Calculated properties

With HSE12s, we obtain for Cd3MnSe4 (space group #160) (remark: not the ground state) a calculated bandgap energy of 1.54 eV. With DSH, we obtain for InGa2P3 (space group #36) (+2.4% equibiaxial strain in (100), other strain components zero) a calculated bandgap energy of 1.83 eV. Calculations on FeAl (space group #74) (under 4 GPa) with PBEsol+DMFT yield a calculated bandgap energy of 0.00 eV. Measurements on FeAl (Pm-3m) at ambient pressure find a band gap of 0 eV (metallic, no gap). With HSE06, we obtain for Mg3CuS3Se (space group #8) a calculated bandgap energy of 0.00 eV. Calculations on SiGe7 (space group P-4m2) (-1% uniaxial strain along [110]) with HSE06 yield a calculated bandgap energy of 0.77 eV. With LDA, we obtain for HgPt3Al8 (space group #221) a calculated bandgap energy of 0.00 eV. Calculations on Ni3Pb (space group P63/mmc) with PBEsol+SOC yield a calculated bandgap energy of 0.00 eV. Calculations on CdF2 (space group #136) with HSE06 yield a calculated bandgap energy of 4.96 eV. Experiment gives CdF2 (Fm-3m) a band gap of 8.0 eV (approximate value). Calculations on Zr4GaSnC2 (space group #187) with HSE03 yield a calculated bandgap energy of 0.00 eV. Calculations on NbMo2Se2Te4 (space group #156) (-4.5% equibiaxial strain in (0001), other strain components zero) with r2SCAN+rVV10 yield a calculated bandgap energy of 0.00 eV. With HSE06, we obtain for VMo3Cu4Al4 (space group #107) a calculated bandgap energy of 0.00 eV. Calculations on LaNbO4 (space group P2/c) with HSE06 yield a calculated bandgap energy of 4.90 eV. Experimentally, LaNbO4 (C2/c) has an optical gap of 4.35 eV (from a fit that allows for excitons, at an unstated temperature, by diffuse reflectance, on a powder).